formula	space group	case	functional	remark	CBM depth below vacuum [eV]	experimental value
In3GaAlSb5	R3m	(11-20) surface, 6.8 Å film	DFT-PBEsol	-	4.6	-
YSc2N3 (010)	Immm	slab thickness = 4.6 Å	DFT-PBE	-	2.5	-
ZnSiN2 (11-20)	P3m1	slab thickness = 7.6 Å	HSE06@PBE	-	3.7	-
InAl2Sb3 (100)	Imm2	slab thickness = 8.9 Å	HSE06@PBE	-	3.7	-
AlB2N2P	Imm2	(100) surface, 5.1 Å film	DFT-PBEsol	-	4.6	-
AlAs (110)	-	slab thickness = 6.1 Å	PW91	-	5.0	AlAs (F-43m): electron affinity 3.5 eV (approximate value)
Hf4TiS10	C2/m	atomically thin sheet, number of layers: 2	PBE+D3(BJ)	-	5.6	-
KTlCl2 (10-10)	P-3m1	slab thickness = 11.2 Å	DFT-PBEsol	-	2.5	-
Si (111)	-	slab thickness 12.5 Å, H-passivated	DFT-r2SCAN	-	3.7	-
FeB-type LaSi	Pnma	(010) surface, 4.0 Å film	DFT-PBE	-	2.3	-
HfTiO4 (110)	I41md	slab thickness = 7.1 Å	DFT-PBEsol	-	5.0	-
CdTe (110)	-	slab thickness = 11.7 Å	PBE0@PBE	-	3.5	CdTe (zinc blende, F-43m): electron affinity 4.28 eV (300 K)
SrTe2 (001)	Pa-3	slab thickness = 4.0 Å	DFT-PBE	-	3.1	-
gamma-P3N5 (100)	Imm2	slab thickness = 5.2 Å	PBE0@PBE	-	4.1	-
In2SeS	R3m	atomically thin sheet, number of layers: 4	r2SCAN+rVV10	doubtful	4.5	-
TiGeO4 (010)	Cmmm	slab thickness = 6.4 Å	DFT (LDA)	-	6.3	-
Sb2Se2Te	R3m	atomically thin sheet, 1-layer-thick film	DFT (LDA)	doubtful	4.3	-
InGaAlAs3 (010)	Imm2	slab thickness = 4.2 Å	DFT (LDA)	-	4.0	-
α-cristobalite GeO2 (001)	P41212	slab thickness = 7.2 Å	DFT-PBEsol	-	5.9	-
CdZn2S2Se (100)	Imm2	slab thickness = 4.0 Å	HSE06@PBE	-	3.3	-
Zn5Se2Te3 (11-20)	R3m	slab thickness = 4.2 Å	DFT-PBEsol	-	3.1	-
As2Se2S	-	atomically thin sheet	DFT-PBEsol	-	3.8	-
In2CS (11-20)	R3m	slab thickness = 7.7 Å	DFT-PBE	-	4.4	-
In5P4As	I-4m2	(100) surface, 6.4 Å film	DFT-PBE	-	4.5	-
Al3InAsSb3	R3m	(11-20) surface, 17.3 Å film	PBEsol+D3(BJ)	-	4.3	-
cubic diamond (C)	-	(110) slab, slab thickness 5.0 Å, H-passivated	DFT-PBEsol	-	1.1	-
zincblende CdS (110)	-	slab thickness = 12.4 Å	DFT-r2SCAN	-	4.3	CdS (P63mc): electron affinity 4.8 eV (single crystal, photoemission)
wurtzite MgTe	P63mc	(10-10) surface, 7.9 Å film	PBEsol+D3	-	3.4	-
Si2CGe (110)	I-42d	slab thickness = 8.8 Å	rev-vdW-DF2	-	4.9	-
MgCd2SeTe2 (010)	Cm	slab thickness = 11.2 Å	HSE06@PBE	-	3.7	-
TlGaSe2 (100)	I4/mcm	slab thickness = 3.9 Å	DFT (LDA)	-	4.8	-
chalcopyrite CuInS2 (110)	I-42d	slab thickness = 7.8 Å	DFT-PBE	-	4.2	CuInS2 (chalcopyrite, I-42d): electron affinity 4.04 eV